Simulation summary

According to PBEsol, lonsdaleite (carbon) (space group P6₃/mmc, hexagonal) has a transverse speed of sound in a polycrystal of 12.27 km/s and an elastic Debye temperature of 2240 K. In experiments on C (diamond), the Debye temperature is 2230 K (mostly from low-temperature calorimetry). In experiments on C (diamond, Fd-3m), the transverse speed of sound is 12300 m/s.
According to r2SCAN, NbVPd6 (space group P-6m2) has a transverse speed of sound in a polycrystal of 2.590 km/s and an elastic Debye temperature of 351.3 K.
At the MACE-MPA-0 (machine-learned potential) level, SrIrRhO₆ (space group P3̄1m, trigonal) shows a transverse speed of sound in a polycrystal of 2.170 km/s and an elastic Debye temperature of 297.1 K.
At the HSE06 level, YCu (space group Cmcm, orthorhombic) shows a transverse speed of sound in a polycrystal of 1.963 km/s and an elastic Debye temperature of 234.2 K. As measured, YCu (Pnma) has a Debye temperature of 260 K (calorimetric, calorimetry 2-80 K).
According to HSE06, CaLaGeSn (space group Amm2, orthorhombic) has a transverse speed of sound in a polycrystal of 2.566 km/s and an elastic Debye temperature of 276.9 K.
According to r2SCAN, SiGe (space group Pnnm, orthorhombic) has a transverse speed of sound in a polycrystal of 4.026 km/s and an elastic Debye temperature of 477.3 K.
At the HSE06 level, CaCoPdGe₂ (space group I4̄m2, tetragonal) shows a transverse speed of sound in a polycrystal of 2.532 km/s and an elastic Debye temperature of 319.5 K.
At the HSE06 level, FrCsMnF₅ (space group Pmmm, orthorhombic) (with the lattice vectors of FrRbMnF₅) shows a transverse speed of sound in a polycrystal of 1.656 km/s and an elastic Debye temperature of 197.8 K.